First-principles data

With DFT-PBEsol, we obtain for CaSrSn2O6 in Fm-3m (remark: without LO-TO splitting) a highest-frequency Γ mode without LO–TO splitting of 833 1/cm.
With PBE+D3(BJ), we obtain for orthorhombic GaSBr in Pmmn, #59 (uniaxially strained by -1.2% along [010]) (remark: without LO-TO splitting) a highest-frequency Γ mode without LO–TO splitting of 350 1/cm.
With DFT-PBE, we obtain for trigonal ordered Sc₀.₅Al₀.₅N in P3m1, #156 (at a pressure of 6 GPa) (remark: without LO-TO splitting) a highest-frequency Γ mode without LO–TO splitting of 680 1/cm.
With DFT-r2SCAN, we obtain for C15 HfW2 in Fd-3m (remark: without LO-TO splitting) a highest-frequency Γ mode without LO–TO splitting of 267 1/cm.
With SCAN, we obtain for trigonal BaAlSiH in P3m1, #156 (remark: without LO-TO splitting) a highest-frequency Γ mode without LO–TO splitting of 1294 1/cm.
Calculations on 3C-carborundum (uniaxially strained by -1% along [001]) with PET-OMAD-S (machine-learned potential) (remark: without LO-TO splitting) yield a highest-frequency Γ mode without LO–TO splitting of 788 1/cm. When unstrained SiC (3C (zinc blende), F-43m) is measured, the highest zone-centre phonon is 797.5 cm⁻¹ (292 K, FTIR reflectance).
With DFT-PBE, we obtain for trigonal In₂GaSbAs₂ in P3m1, #156 (remark: without LO-TO splitting) a highest-frequency Γ mode without LO–TO splitting of 232 1/cm.
With DFT-PBE, we obtain for trigonal Al₂NP in P3m1, #156 ((0001) in-plane biaxial strain of +2.4%, no out-of-plane cell relaxation) (remark: without LO-TO splitting) a highest-frequency Γ mode without LO–TO splitting of 606 1/cm.
Calculations on monoclinic Ta₂Ru₂PtCo₃ in C2/m, #12 with MACE-MPA-0 (machine-learned potential) (remark: without LO-TO splitting) yield a highest-frequency Γ mode without LO–TO splitting of 239 1/cm.
With PET-OMat-S (machine-learned potential), we obtain for orthorhombic CoCuBC in Amm2, #38 (remark: without LO-TO splitting) a highest-frequency Γ mode without LO–TO splitting of 987 1/cm.
With DFT-PBEsol, we obtain for cubic Cu₄NH in P-43m, #215 (remark: without LO-TO splitting) a highest-frequency Γ mode without LO–TO splitting of 1373 1/cm.
With PET-OMat-S (machine-learned potential), we obtain for orthorhombic NiCuSi₂ in Pmn2₁, #31 (remark: without LO-TO splitting) a highest-frequency Γ mode without LO–TO splitting of 354 1/cm.